Calculated properties

formula & space group & system & expt. & method & remark & result \\
\hline
Pt1 Si2 Zr1 & Pmn2_1 & biaxially strained by -1.2% in the (010) plane & - & vdW-DF-cx & - & calculated band gap 0.0 eV \\
Mo3 S1 Se7 W1 & - & ultrathin sheet, in-plane ε_xx = ε_yy = -2% & - & r2SCAN & doubtful & electron affinity 3.8 eV \\
ordered Mg0.75Zn0.25O & P3m1 & - & - & PBE & - & hole mass (harmonic mean over directions) 1.006 m_e \\
In2AsSb & P-4m2 & - & - & LDA & - & elastic constant C44 30.18 GPa; Poisson's ratio (Hill average) 0.308; Vickers hardness (empirical estimate) 3.458 GPa; longitudinal speed of sound in a polycrystal 3.775 km/s; transverse speed of sound in a polycrystal 1.988 km/s; elastic Debye temperature 211.7 K \\
Ag2 Se2 Tl1 & I4/mmm & - & - & TPSS & - & calculated band gap 0.0 eV \\
ordered ZnS0.5Te0.5 & P-4m2 & - & - & Stillinger-Weber (force field) & without LO-TO splitting & highest zone-center phonon 423 cm⁻¹ \\
TiSiO4 & P2 & - & - & MACE-MPA-0 (machine-learned potential) & - & shear modulus (Hill average) 20.18 GPa; Young's modulus (Hill average) 45.31 GPa; Poisson's ratio (Hill average) 0.123; longitudinal speed of sound in a polycrystal 4.422 km/s; transverse speed of sound in a polycrystal 2.899 km/s; elastic Debye temperature 374.2 K \\
double perovskite Cs2AgInF6 & - & - & - & PET-MAD-S 1.6+D3(BJ) (machine-learned potential) & - & volume 18 Å³ per atom \\
La1 O6 Ti2 Y1 & Fm-3m & - & - & MACE-MPA-0 (machine-learned potential) & - & bulk modulus 214 GPa \\
ordered NiGe0.5Si0.5 & Pmn2_1 & biaxially strained by +2% in the (001) plane & - & PBE & - & calculated band gap 0.0 eV \\
Li1 O3 V1 & R-3 & - & - & PBEsol & - & volume 10 Å³ per atom \\
ordered CdS0.5Se0.5 & P3m1 & P3m1 ordered phase, 25% dissimilar pairs & - & PBE0@PBE & - & calculated band gap 2.3 eV \\
Ge1 Li8 O6 & P6_3cm & - & - & PET-MAD-S 1.6 (machine-learned potential) & - & bulk modulus 81 GPa \\
B19 WIr & Pmma & +2.25% shear strain between [001] and [010] & - & LDA (VWN) & - & density of states within about 0.2 eV of the Fermi level 0.626 states/eV per atom; mean Fermi velocity 5.745 10⁵ m/s \\
wurtzite Si0.5Ge0.5 & P6_3mc & biaxially strained by -2.4% in the (0001) plane & - & GFN1-xTB (tight binding) & - & energy relative to the unstrained cell 14.59 meV/atom; mean in-plane stress, positive in tension -4.369 GPa \\
S2 Sc1 Tl1 & P6_3/mmc & (0001) in-plane biaxial strain of +2%, no out-of-plane cell relaxation & - & RPBE & - & energy relative to the unstrained cell 6.152 meV/atom; mean in-plane stress, positive in tension 2.029 GPa \\
Ag2 Al5 Mn3 & P4/mmm & - & - & rSCAN & - & density of states within about 0.2 eV of the Fermi level 0.398 states/eV per atom; spin polarisation near the Fermi level -18.49 %; largest spin moment on one atom 2.739 μB \\
Ba2 O6 Sn1 Ti1 & P4/mmm & under uniaxial strain of +1.2% in the [001] direction & - & r2SCAN & - & hole mass (harmonic mean over directions) 1.472 m_e; energy relative to the unstrained cell 1.457 meV/atom; uniaxial stress, positive in tension 2.854 GPa \\
Rh5 Ti3 & Pbam & - & volume = 14.24 Å³/atom (diffraction) & MACE-MPA-0 (machine-learned potential) & - & volume 15 Å³ per atom \\
Sn3Si7 & R3m & - & - & r²SCAN+rVV10 & doubtful: the gap is so narrow that the bands may be inverted & electron effective mass 0.26 electron masses \\
t-ZrO2 & - & P = 8 GPa & ZrO2 (tetragonal, P42/nmc) at ambient pressure: highest zone-centre phonon = 648 cm⁻¹ (powder, Raman spectroscopy) & BLYP & without LO-TO splitting & highest zone-center phonon 639 cm⁻¹ \\
purple plague (AuAl2) & Fm-3m & - & Debye temperature = 297 K (CaF2 type, calorimetric, from 1.4-4.2 K heat capacity, low-temperature calorimetry) & r2SCAN & - & elastic constant C44 57.78 GPa; Poisson's ratio (Hill average) 0.331; longitudinal speed of sound in a polycrystal 4.838 km/s; transverse speed of sound in a polycrystal 2.432 km/s; elastic Debye temperature 309.6 K \\
As4 Mg1 Si2 Zn1 & I-4 & - & - & PBEsol & - & hole mass (harmonic mean over directions) 0.179 m_e \\
Cd1 Te1 & - & biaxially strained by +1% in the (111) plane & unstrained Cd1 Te1 (F-43m): highest zone-centre phonon = 141 cm⁻¹ (Raman scattering) & CHGNet 0.3.0+D3(BJ) (machine-learned potential) & without LO-TO splitting & highest zone-center phonon 114 cm⁻¹ \\